First-principles data

## In3GaAs4 (Amm2, no. 38), B substituting for Ga, 1 in 4
HSE06 hybrid DFT results
computed widest gap near the Fermi level: 0.451 eV
computed gap between filled and empty levels: 0.451 eV
experimental value: undoped In0.75Ga0.25As (alloy, F-43m): band gap = 0.57 eV (12 K, band-to-band photoluminescence peak)